First-principles data

| Crystal | Symmetry | System | Functional | Calculated max. energy gap near E$_{F}$ [eV] | Calculated HOMO-LUMO energy gap ΔE$_{HL}$ [eV] | expt. |
|---|---|---|---|---|---|---|
| Cs2CaMnF6 | Fm-3m | neutral Ca-on-Cs antisite, 30-atom cell | DFT (r2SCAN) | 2.141 | 0.722 | - |
| Cu10In5B5Se18Br2 | P1 | close pair | CAM-B3LYP | 3.486 | 3.486 | - |
| rhombohedral GeBi$_{2}$Te$_{4}$ | R$\bar{3}$m | sodium substitutional on germanium, substituted fraction x = 1/4 | hybrid DFT (HSE06) | 1.056 | 0.000 | undoped GeBi2Te4 (R-3m): band gap = 0.2 eV |
| triclinic In$_{3}$Ga$_{4}$As$_{7}$ | P1 | - | TPSSh | 0.622 | 0.622 | - |